1. monoclinic Mo2Zn3O9 (P21/m), molybdenum-site indium (site 2 of 2), substitution level 1/4: hybrid DFT (HSE06) calculated largest energy gap near the Fermi level 2.162 eV, calculated energy gap between occupied and unoccupied states 0.998 eV, net spin magnetization integrated over the cell 3 μB, highest spin moment of any atom 0.861 μB
2. tetragonal CrSrF4 (I4/mcm): TASK calculated largest energy gap near the Fermi level 2.566 eV, calculated energy gap between occupied and unoccupied states 2.566 eV
3. K2Cu2GeS4 (P2/c), Cs substituting for K (site 2 of 2), 1 in 8: r2SCANh calculated largest energy gap near the Fermi level 2.459 eV, calculated energy gap between occupied and unoccupied states 2.459 eV; vs experimental value: undoped K2Cu2GeS4 (monoclinic): band gap 2.3 eV (single crystal)
4. delafossite AlAgO2 (R-3m), silver-site gallium, substitution level 1/7: vdW-DF-cx calculated largest energy gap near the Fermi level 1.119 eV, calculated energy gap between occupied and unoccupied states 1.119 eV; vs experimental value: undoped AlAgO2 (3-layer polytype, R-3m): band gap 3.2 eV (powder, diffuse reflectance)
5. Hg2Zn5Te7 (I-4m2), Bi substituting for Zn (site 1 of 3), 1 in 10: hybrid DFT (HSE06) calculated largest energy gap near the Fermi level 0.842 eV, calculated energy gap between occupied and unoccupied states 0.000 eV
6. trigonal SnTiHfS6 (P3m1), hafnium-site zirconium, substitution level 1/4: DFT (LDA) (remark: doubtful: the cells may differ in a second way, such as a distortion that only some of them made, so their differences needn't come from the stated change) calculated largest energy gap near the Fermi level 0.437 eV, calculated energy gap between occupied and unoccupied states 0.437 eV
7. PbSnSSe (Cm), As substituting for S (site 1 of 2), 1 in 9: r2SCAN+rVV10 calculated largest energy gap near the Fermi level 0.213 eV, calculated energy gap between occupied and unoccupied states 0.000 eV
8. monoclinic Al2GaInS6 (C2/c), neutral indium vacancy, 40-atom supercell: DFT-PBEsol calculated largest energy gap near the Fermi level 1.228 eV, calculated energy gap between occupied and unoccupied states 0.000 eV
9. rhombohedral Ga2In5P6As (R3m): HISS calculated largest energy gap near the Fermi level 1.361 eV, calculated energy gap between occupied and unoccupied states 1.361 eV
10. monoclinic In2BiSbTe6 (Cm), tellurium-site sulfur (site 6 of 6), substitution level 1/18: HSE06+D3(BJ) calculated largest energy gap near the Fermi level 0.411 eV, calculated energy gap between occupied and unoccupied states 0.411 eV
11. monoclinic YK2SbS4 (P2/m), neutral copper interstitial, 32-atom supercell: DFT (LDA) (remark: doubtful) calculated largest energy gap near the Fermi level 0.718 eV
12. monoclinic Cd4BeTe5 (Cm): DFT-PBEsol calculated largest energy gap near the Fermi level 0.947 eV, calculated energy gap between occupied and unoccupied states 0.947 eV
13. CsNaPH (P3m1): hybrid DFT (HSE06) calculated largest energy gap near the Fermi level 1.909 eV, calculated energy gap between occupied and unoccupied states 1.909 eV
14. trigonal GaKPH (P3m1), phosphorus-site arsenic, dopant: As, 25%: HISS (remark: doubtful: differences from other cells or methods may come from unequal k-meshes, smearings or other settings) calculated largest energy gap near the Fermi level 3.000 eV, calculated energy gap between occupied and unoccupied states 3.000 eV
15. trigonal V2HfSrO8 (P-3m1), neutral vanadium self-interstitial, 36-atom supercell: DFT (r2SCAN) calculated largest energy gap near the Fermi level 1.944 eV, calculated energy gap between occupied and unoccupied states 0.534 eV
16. tetragonal MgGeP2 (I-42d), magnesium-site bismuth, substitution level 1/10: mBEEF calculated largest energy gap near the Fermi level 0.728 eV, calculated energy gap between occupied and unoccupied states 0.071 eV; vs experimental value: undoped MgGeP2 (sphalerite, F-43m): band gap 2.0 eV